compound & space group & functional & volume [Å³ per atom] & measured \\
\hline
FeB-type YPt & - & HSEsol & 21.4 & - \\
LaRu4Sb12 & Im-3 & HSEsol & 22.9 & - \\
wolframite indium orthotantalate & #13 & B3LYP & 12.4 & volume = 11.98 Å³/atom (diffraction) \\
pentavanadium trisilicide & #140 & DFT (PBEsol) & 12.7 & volume = 13.21 Å³/atom (diffraction) \\
HoPt3 & #221 & vdW-DF3-opt2 & 16.9 & volume = 16.71 Å³/atom (diffraction) \\
WAl4 & #8 & revTPSS & 15.8 & - \\
tetragonal dimanganese boride & #140 & PET-OMATPES (a learned potential that was trained on r²SCAN), at its own relaxed structure and not DFT's & 9.1 & volume = 9.29 Å³/atom (diffraction) \\
RbFeMo2O8 & P-3m1 & DFT (PBEsol) & 17.4 & - \\
NiWO4 & P2/c & RPBE & 11.2 & volume = 10.65 Å³/atom (diffraction) \\
orthorhombic VIr & - & MACE-MPA-0 (a learned potential that was trained on PBE), at its own relaxed structure and not DFT's & 13.7 & volume = 13.67 Å³/atom (diffraction) \\
gold monoselenide & #12 & vdW-DF3-opt2 & 23.0 & volume = 23.02 Å³/atom (diffraction) \\
copper iron disulfide & #122 & PBE+U & 19.1 & volume = 18.22 Å³/atom (diffraction) \\